First-principles data

Within DFT-PBEsol, ordered Ba₀.₅Sr₀.₅Mg₂ [F-43m] is found to have a density of states within about 0.2 eV of the Fermi level of 0.898 states/eV per atom.
Nb₂MoAl₉ [Fmmm] was studied in MS2 (remark: doubtful: it includes the strain energy of another functional's geometry), where its formation energy equals -0.38 eV/atom.
Hf₂ZrS₂Se₄ [C2/m] (-3% biaxial strain in the (001) plane) was studied in rVV10, where its lowest optical phonon at the zone centre (negative if imaginary) equals -34.02 cm⁻¹.
ordered In₀.₂₅Al₀.₇₅P₀.₇₅Sb₀.₂₅ [P3m1] was studied in r2SCANh, where its volume equals 23.7 Å³/atom.
Cd₃Al₃Sb₃SO₂ [Cm] was studied in DFT-PBEsol, where its volume equals 23.5 Å³/atom.
rhombohedral LaAlO₃ [R-3c] (+2.4% uniaxial strain along [1-100], other dimensions held) was studied in HSE06+BSE, where its refractive index at 589 nm with excitons equals 2.151. Experiment gives unstrained LaAlO3 (R-3c) a refractive index of 2 (at 1240 nm, spectroscopic ellipsometry).
TaTiHf4Si4 [P4/m] was studied in SCAN+rVV10, where its formation energy equals -0.80 eV/atom.
YRhIn₂ [Cmcm] (+1.6% biaxial strain in the (100) plane) was studied in DFT-PBEsol, where its density of states within about 0.2 eV of the Fermi level equals 0.591 states/eV per atom, its energy relative to the unstrained cell equals 2.695 meV/atom and its mean in-plane stress, positive in tension equals 1.042 GPa.
AgZr2Au3 [P4/mmm] was studied in hybrid DFT (HSE06), where its density of states within about 0.2 eV of the Fermi level equals 0.776 states/eV per atom.
TiMo2NbC2 [Pm] was studied in MACE-MPA-0 (machine-learned potential) (remark: without LO-TO splitting), where its highest zone-center phonon equals 566 cm-1.
Hf3ZrTa2Nb2Ge4 [C2] was studied in SevenNet-l3i5 (machine-learned potential), where its shear modulus (Hill average) equals 50.50 GPa, its Young's modulus (Hill average) equals 136.0 GPa, its highest zone-centre vibration of the computed cell equals 243.6 cm⁻¹, its energy of mixing from Zr2TaNbGe2 and Hf2TaNbGe2 in the Immm structure equals -4.044 meV/atom, its Poisson's ratio (Hill average) equals 0.346 and its longitudinal speed of sound in a polycrystal equals 4.426 km/s.
Within PET-MAD-S 1.6+D3(BJ) (machine-learned potential), InBN₂ [I-42d] is found to have a formation energy of -0.47 eV/atom.